HSE06 run on Ti2FeIr2NiAl2 (P-4m2) finished: cell volume per atom = 13.2 Å^3/atom
PBEsol run on K3AlP2 (Ibam), +1.6% biaxial strain in the (001) plane finished: cell volume per atom = 29.1 Å^3/atom [experimental value: unstrained K3AlP2 (P-1): volume 29.67 Å³/atom (diffraction)]
PBEsol run on Zr3Hf2AlC2 (P3m1) finished: cell volume per atom = 17.3 Å^3/atom
optB88-vdW run on Sr4GeS5 (I4), at 2 gigapascals finished: cell volume per atom = 25.8 Å^3/atom
PBEsol run on Na2BF5 (I41/amd) finished: cell volume per atom = 13.7 Å^3/atom
PBEsol run on SrSn2 (Pnma) finished: cell volume per atom = 30.8 Å^3/atom
HSE06 run on Zr4ZnAg3In4 (Imm2) finished: cell volume per atom = 20.4 Å^3/atom
PBEsol run on Zr2InAl (P4/mmm) finished: cell volume per atom = 20.0 Å^3/atom
r2SCAN run on CaAg2S2 (P-3m1) finished: cell volume per atom = 20.7 Å^3/atom
r2SCAN run on Pt10PdAu (C2/m) finished: cell volume per atom = 15.4 Å^3/atom
SevenNet-0 (machine-learned potential) run on NiGe2 (Pnnm) finished: cell volume per atom = 16.0 Å^3/atom
LDA run on Sc4S (R-3m), at 2 GPa finished: cell volume per atom = 20.4 Å^3/atom
LDA run on MgZn3F8 (Immm) finished: cell volume per atom = 11.1 Å^3/atom
MACE-MPA-0 (machine-learned potential) run on HfV3P2 (I4mm) finished: cell volume per atom = 13.8 Å^3/atom
PET-OMAD-S (machine-learned potential) run on MoSnS3Se (C2/m) finished: cell volume per atom = 22.1 Å^3/atom
PBEsol run on Ba2ReH7 (Cm), +1.6% biaxial strain in the (001) plane finished: cell volume per atom = 14.2 Å^3/atom